Computed values

Compound  Symmetry  System  Method  Result  observed
Ti5Si3  No. 140  -  rev-vdW-DF2  DOS within ~0.4 eV of E_F 1.034 states/eV per atom  -
NaCrSe2  No. 166  +1% (0001) biaxial strain  LDA  total magnetic moment per atom 0.8 μB/atom  unstrained NaCrSe2 (R-3m): saturation moment per atom 0.75 μB (single crystal, in a saturating field, 2 K, SQUID magnetometry)